DFT results

Ti4Pt4In2BiSb (I-4); GGA-PBEsol; theoretical band-gap energy 0.72 eV
Co5Pd (P-3m1, trigonal), under 5 GPa pressure; LAK; theoretical band-gap energy 0.00 eV
LuBiO3 (R-3, rhombohedral), under 8 GPa pressure; PBE0; theoretical band-gap energy 4.31 eV
ordered WS1.25Se0.75 (P3m1, trigonal), under 0.5 GPa pressure; r²SCAN+D3(BJ); theoretical band-gap energy 0.68 eV
K2ZnSe2 (Ibam, orthorhombic), keeping the K2ZnTe2 lattice; HSE06 hybrid DFT; theoretical band-gap energy 2.47 eV
Cu3PSe4 (P-43m, cubic), biaxially strained by -0.5% in the (001) plane; MGGAC; theoretical band-gap energy 0.00 eV [experiment: Cu3PSe4 (Pmn21): optical gap = 1.4 eV (at room temperature, by diffuse reflectance, on a powder)]
ordered Ba0.5Sr0.5Pb2Te3 (C2/m, monoclinic), -1.2% uniaxial deformation along [010]; HSE06 hybrid DFT; theoretical band-gap energy 1.83 eV
Lu2CuAl3 (P3m1, trigonal); HSE06 hybrid DFT; theoretical band-gap energy 0.00 eV
h-BN; HSE06 hybrid DFT; theoretical band-gap energy 5.51 eV [experiment: band gap = 5.8 eV (hexagonal, 298 K)]
layered hexagonal MgMoN2, +4.5% biaxial strain in (10-10), no Poisson relaxation; WC; theoretical band-gap energy 0.65 eV
AlB2N2P (P3m1, trigonal); HSE06+D3(BJ); theoretical band-gap energy 0.00 eV
ordered Cu2ZnSiSe2.5S1.5 (P1, triclinic); GW (G0W0 from HSE06); theoretical band-gap energy 2.20 eV
PtCu2Al2 (Cm, monoclinic); r2SCAN meta-GGA; theoretical band-gap energy 0.00 eV
tetradymite (Te2Bi2S) (R-3m); HSE06+D3; theoretical band-gap energy 0.73 eV [experiment: band gap = 0.22 eV (polycrystal, from the Seebeck coefficient against temperature)]
SrCu2Te2 (I4/mmm, tetragonal); GGA-PBEsol; theoretical band-gap energy 0.25 eV
Ag3PO4 (P-3m1, trigonal); HISS+SOC; theoretical band-gap energy 2.06 eV
TiAlH6 (R-3, rhombohedral), keeping the CrAlH6 lattice; BEEF-vdW; theoretical band-gap energy 0.00 eV
C15 TiCr2, biaxially strained by +1.5% in the (001) plane; HSE06 hybrid DFT; theoretical band-gap energy 0.00 eV
ScGaN2 (Pmc21), on the lattice of ScAlN2; DSH; theoretical band-gap energy 2.94 eV
ordered Ga0.5Al0.5BAs2 (Amm2, orthorhombic); HSE06 hybrid DFT; theoretical band-gap energy 1.37 eV
Rb2AsOF5 (I4mm); vdW-DF2; theoretical band-gap energy 2.37 eV
rutile HfO2; LAK; theoretical band-gap energy 4.69 eV [experiment: HfO2 (phase not stated): band gap = 5.8 eV (approximate value)]
Zn2SiO4 (I-42m, tetragonal); PBE0; theoretical band-gap energy 5.31 eV [experiment: Zn2SiO4 (willemite, R-3): band gap = 5.4 eV]
ordered GaTe0.75Se0.25 (P3m1, trigonal), under 4.5 GPa pressure; rVV10; theoretical band-gap energy 0.00 eV